Computed values

LAK predicts that SrPt3Cu2 in P6/mmm has a volume per atom of 18.2 Å³ per atom.

r2SCAN gives Nb3Au in #123 a volume per atom of 17.8 Å³ per atom. In experiments on Nb3Au (Pm-3n), the volume is 17.73 Å³/atom (diffraction).

LDA predicts that RbAlF4 in #123 has a volume per atom of 13.3 Å³ per atom. In the lab, it shows a volume of 14.07 Å³/atom (diffraction).

r2SCAN predicts that La2CrNiO6 in #148 has a volume per atom of 11.6 Å³ per atom.

HSE06 predicts that Cd3Hg5S6Se2 in P3m1 has a volume per atom of 26.7 Å³ per atom.

rVV10 gives Ga2AlB2N5 in #44 a volume per atom of 9.1 Å³ per atom.

SevenNet-l3i5 (machine-learned potential) gives InLaPt2Al2 in P-3m1 a volume per atom of 20.3 Å³ per atom.

PBEsol predicts that KAlO2 in P-3m1 has a volume per atom of 11.2 Å³ per atom. When KAlO2 (Pbca) is measured, the volume is 14.35 Å³/atom (300 K, diffraction).

BEEF-vdW predicts that AuAgBr6 in #148 has a volume per atom of 31.2 Å³ per atom.

PET-OMat-S+D3(BJ) (machine-learned potential) predicts that BaZrO3 in I4/mcm (-3% biaxial strain in the (001) plane) has a volume per atom of 14.3 Å³ per atom. Experiment gives unstrained BaZrO3 (Pm-3m) a volume of 14.73 Å³/atom (diffraction).

r2SCAN+D3(BJ)-ATM gives CsK4CuO2Se in #123 (-1.5% axial strain in the [001] direction) a volume per atom of 28.4 Å³ per atom.

PBEsol gives ScPdCoGa in F-43m (remark: not the ground state) a volume per atom of 14.3 Å³ per atom.